We ran HSE06 on scheelite calcium wolframate (-0.75% biaxial strain in the (001) plane) and found that its calculated band-gap energy is 5.7 eV.
We ran HSE06 on tetragonal SiGe₃O₈ in P-4 (-1.2% biaxial strain in the (001) plane) and found that its calculated band-gap energy is 6.2 eV.
In experiments on ZrO2 (P42/nmc), the band gap is 5.8 eV (tetragonal). We ran LDA on t-zirconium(IV) oxide and found that its calculated band-gap energy is 3.9 eV.
When cubic Al₂RuCu in Fm-3m (on the lattice of Ti2RuCu) is calculated with HSE06, the calculated band-gap energy is 0.0 eV.
We ran GW (G0W0 from PBEsol) on orthorhombic InGa₂AlAs₄ in Pmm2 and found that its calculated band-gap energy is 1.2 eV.
When tetragonal RbLiSe in P4/nmm is calculated with revPBE0, the calculated band-gap energy is 4.2 eV.
When ScRhZn4 in F-43m is calculated with HSE12, the calculated band-gap energy is 0.6 eV.
In experiments on MgSiO3 (enstatite, Pbca) at ambient pressure, the band gap is 8.8 eV (300 K, normal-incidence specular reflectance). We ran HSE06 on high-pressure clinoenstatite (magnesium metasilicate) in C2/c (at 4 GPa) and found that its calculated band-gap energy is 6.8 eV.
We ran r2SCAN on monoclinic Nb₄AsP₃ in C2 (-1.5% biaxial strain in the (001) plane) and found that its calculated band-gap energy is 0.0 eV.
When trigonal GeSi₃ in P3m1 (-2.4% biaxial strain in the (0001) plane) is calculated with ωB97X, the calculated band-gap energy is 5.1 eV.
Experimentally, Fe2B (I4/mcm) has a band gap of 0 eV (a metal, no gap). We ran PBEsol+SOC on tetragonal iron hemiboride in I4/mcm and found that its calculated band-gap energy is 0.0 eV.
We ran HSE06 on monoclinic Sn₂STe in Cm and found that its calculated band-gap energy is 0.5 eV.
We ran r2SCAN on orthorhombic Mo₂Ru₃Al in Cmmm and found that its calculated band-gap energy is 0.0 eV.
We ran rMS-RPBEl on monoclinic Zn₃SSeTe in Cm and found that its calculated band-gap energy is 1.4 eV.
In experiments on unstrained GeBi4Te7 (P-3m1), the band gap is 0.22 eV (0 K). When trigonal GeBi₄Te₇ in P-3m1 (-2.4% uniaxial strain along [11-20], other dimensions held) is calculated with evGW0@PBEsol, the calculated band-gap energy is 0.7 eV.
When rhombohedral RbRhS₂ in R-3m is calculated with MS2, the calculated band-gap energy is 1.6 eV.
Experimentally, unstrained MoO3 (orthorhombic alpha-MoO3, Pnma) has a band gap of 3.2 eV. When hexagonal molybdic anhydride (MoO₃) in P6₃ (-1.2% biaxial strain in the (10-10) plane) is calculated with r2SCAN, the calculated band-gap energy is 2.6 eV.
We ran HSE06+D3(BJ) on trigonal ZrSn₂S₃Se₃ in P3m1 and found that its calculated band-gap energy is 1.2 eV.
We ran r2SCAN on InGaAl2P4 in Amm2 (-0.5% biaxial strain in the (001) plane) and found that its calculated band-gap energy is 1.7 eV.
When tetragonal TaNbWMo in I4/mmm (-1.5% biaxial strain in the (001) plane) is calculated with r2SCAN, the calculated band-gap energy is 0.0 eV.
When NaLiAl2Te4 in I-4 is calculated with HSE06, the calculated band-gap energy is 3.3 eV.
We ran mBEEF on monoclinic ZrTiTe₄ in C2/m (+2.4% uniaxial strain along [100], other dimensions held) and found that its calculated band-gap energy is 0.0 eV.
We ran LDA on tetragonal LaCuP₂ in I-4m2 and found that its calculated band-gap energy is 0.0 eV.
We ran r2SCAN+rVV10 on PNO2F6 in C2/m (at 2 GPa) and found that its calculated band-gap energy is 4.4 eV.